DFT results

Within LDA, CdZnSeTe (Pmm2) is found to have a mean atomic volume of 27 A^3/atom. Zr<sub>2</sub>TiGeO<sub>8</sub> (C222) was studied in PBEsol, where its mean atomic volume equals 13 A^3/atom. Within r2SCAN, Zn<sub>2</sub>SSe (P-4m2) is found to have a mean atomic volume of 21 A^3/atom. In<sub>2</sub>GaAlP<sub>4</sub> (Cm) (-3.6% biaxial strain in the (100) plane) was studied in r2SCAN+D4, where its mean atomic volume equals 22 A^3/atom. Within PBEsol, Ca<sub>3</sub>GaO (Pm-3m) is found to have a mean atomic volume of 21 A^3/atom. Ba<sub>4</sub>Cu<sub>2</sub>AsP (P2/m) was studied in PBEsol, where its mean atomic volume equals 35 A^3/atom. SiBr2Cl (C2/m) (at 1.5 GPa) was studied in rVV10, where its mean atomic volume equals 28 A^3/atom. Within MS-PBEl, Cd<sub>2</sub>PbSTe<sub>2</sub> (P3m1) is found to have a mean atomic volume of 35 A^3/atom. zinc-blende BP (F-43m) was studied in PBEsol, where its mean atomic volume equals 12 A^3/atom. Experiment gives BP (F-43m) a volume of 11.77 Å³/atom (diffraction). Within r2SCAN, NbAl (P6<sub>3</sub>/mmc) is found to have a mean atomic volume of 17 A^3/atom. Within HSE06, CoMo (Pm-3m) (remark: not the ground state) is found to have a mean atomic volume of 13 A^3/atom. Within optB88-vdW, Rb2SeBr4 (I4/mmm) is found to have a mean atomic volume of 37 A^3/atom.